1. TlWSbO6 [Ima2]: r2SCAN meta-GGA theoretical E_g^dir 3.60 eV
2. La4Ga2Sn5 [#12], spin-orbit: if heavy: Eliashberg theory (on r2SCAN's linear response, with PBEsol's spin-orbit correction) clean-limit coherence length (r2SCAN, with any SOC correction) 200 nm, r2SCAN λ⟨ω²⟩ with spin-orbit correction where applied 62 meV²
3. SrCu2GeSe4 [#40]: r2SCAN, Reuss's bound at 300 K r2SCAN Reuss-averaged bulk modulus at 300 K 42.8 GPa
4. Cu2ZnSiSe4 [Pmn21]: r2SCAN meta-GGA theoretical energy gap 0.92 eV [lab value: band gap = 2.2 eV (orthorhombic, wurtzite-derived)]
5. Sc2SeS2 [#71]: Boltzmann equation in the hybrid HSE06 off-diagonal share of the lattice thermal conductivity at 300 K in an HSE06 BTE calculation 1.56 %, κ_L,max/κ_L,min (HSE06, 300 K) 1.79, phonon thermal conductivity κ_ph at 300 K in the direction of poorest heat conduction, calculated with HSE06 6.95 W/(m·K), mode-averaged phonon linewidth normalized by frequency at 300 K with the HSE06 hybrid functional 1.6 %, average κ_L at 300 K (HSE06, BTE) 9.64 W/(m·K)
6. monoclinic Cu2SiS3: an optimally tuned hybrid (PBE-based) tuned percentage of short-range HF exchange 25.3 %, spread of the Wannier function used for tuning 3.09 Å²
7. Hf3ZrO8 [#121]: Boltzmann equation in r2SCAN ratio of coherence conductivity κ_c to total lattice thermal conductivity κ_L at 300 K (BTE with the r2SCAN functional) 25.79 %, r2SCAN Boltzmann-transport lattice thermal conductivity anisotropy (highest/lowest direction) at 300 K 1.12, r2SCAN BTE phonon thermal conductivity κ_ph in the direction of poorest heat conduction at 300 K 2.92 W/(m·K), mean relative phonon linewidth at 300 K (BTE, r2SCAN) 7.29 %, mean κ_lat at T = 300 K obtained by solving the phonon Boltzmann equation with r2SCAN force constants 3.15 W/(m·K), r²SCAN κ_l,avg at T = 300 K and grain size d = 20 nm 2.82 W/(m·K)
8. Rb2IrN2 [#164]: r2SCAN meta-GGA theoretical energy gap 0.00 eV
9. Y3Cu6Sn5 [#71]: r2SCAN meta-GGA total magnetic moment per atom 0.00 μB/atom
10. olivine iron phosphate [#62]: r2SCAN+U volumetric mass density 3.64 g cm⁻³, decomposition energy (negative if stable) -22 meV/atom [lab value: density = 3.69 g/cm³ (η, crystal structure)]
11. Mn3AlC [#221], j: 0.55, double counting: fixed, bands: r2scan, kelvin: 600: r2SCAN+DMFT at 600 K with J = 0.55 eV and a fixed double counting, paramagnetic, with an assumed rate for phonons ρ (paramagnetic, DMFT, T = 600 K) 124 uOhm cm
12. ErCrTeO6 [P-31c]: r2SCAN+U ΔH_f -2.43 eV atom⁻¹
13. chalcopyrite MgSnAs2 [I-42d], (103) surface: r2SCAN meta-GGA surface energy γ 0.73 J/m²
14. Sr3FeWO7 [I4mm]: r2SCAN+U shear elastic modulus 69 GPa, E 176 GPa
15. Ti2NbZn [#139]: r2SCAN+rVV10 ΔH_f -0.08 eV atom⁻¹
16. Ba2SrUO6 [#14]: r2SCANh ΔH_f -3.38 eV atom⁻¹ [lab value: Ba2SrUO6 (perovskite type): formation enthalpy = -3257.3 kJ/mol (298.15 K, solution calorimetry)]
17. Hf3Zn3N [#227]: r2SCAN meta-GGA shear elastic modulus 95 GPa, E 235 GPa
18. Be4WO7 [#216], temperature: 300: HSE06 hybrid DFT HSE06 BTE lattice thermal conductivity κ_L in the best-conducting direction at 300 K 39.95 W/(m·K), direction-averaged LTC in the isotopically pure limit at 300 K (phonon BTE at the HSE06 level) 40.81 W/(m·K), fractional four-phonon scattering rate Γ_4/Γ_tot of heat-carrying phonons at 300 K from the HSE06 Boltzmann transport equation (BTE) 2.9 %, phonon mean free path at 50% cumulative lattice thermal conductivity at 300 K (BTE, HSE06) 139.8 nm, a-axis lattice thermal conductivity at 300 K (BTE, HSE06) 39.95 W/(m·K), bb component of the lattice thermal conductivity tensor at 300 K (BTE with HSE06 force constants) 39.95 W/(m·K)
19. Pt8Ga2As [P4/mmm], (001) surface: r2SCAN meta-GGA E_vac − E_F 5.40 eV
20. BiCuTe2 [P3m1]: HSE06, on the structure from r2SCAN+rVV10, of the electrons alone, at long wavelengths refractive index n (HSE06) 4.631, HSE06 birefringence 0.830
21. Li2Ca3Zn2P4 [#12]: r2SCAN+rVV10 bulk modulus B 54 GPa
22. NdCrO3 (neodymium chromite) [#62]: r2SCAN+U (remark: 4f moments left out) total magnetic moment per atom 0.00 μB/atom
23. Rb2Sb3Te6 [#12], wavelength: 633, thickness: 10: r2SCAN+rVV10, for the best-conducting or the mean polarisation (remark: above a zero of ε1 at 0.59 eV that is too damped to count) first plasmon energy E_p (best-conducting or mean polarisation) 6.27 eV
24. Sr2GeN2 [#64]: r2SCAN+rVV10 cell volume per atom 18.6 Å^3/atom [lab value: Sr2GeN2 (P42/mbc): volume = 18.74 Å³/atom (diffraction)]
25. BeGeAs2 [#122]: phonons at Γ and the response to a field (r2SCAN) static permittivity entered in the AMSET transport calculation 12.2, polar phonon effective energy ħω_eff 34 meV
26. Ag2CrO2 [P-3m1]: r2SCAN+U r2SCAN+U BTE phonon MFP at 50% thermal conductivity accumulation at 300 K 27.2 nm, r2SCAN+U BTE 4ph share of heat-carrying phonon scattering at T = 300 K 10.9 %
27. LaRhIn2 [#63]: r2SCAN+rVV10 shear elastic modulus 30 GPa, E 81 GPa
28. Pr5Si4 [#92], wavelength: 633, thickness: 10: PBEsol, from the optical spectrum intraband plasma frequency 1.22 eV
29. LaPr3Al4O12 [R32], (10-11) surface: r2SCAN meta-GGA surface energy γ 1.67 J/m²
30. La3SnS6 [Cmc21], (131) surface: r2SCAN+rVV10 surface energy γ 0.62 J/m²
31. TlYS2 [#166]: G0W0 with spin-orbit coupling theoretical energy gap 2.41 eV
32. TbCuOSe [P4/nmm]: HSE06 hybrid DFT (remark: 4f levels left out) theoretical energy gap 2.42 eV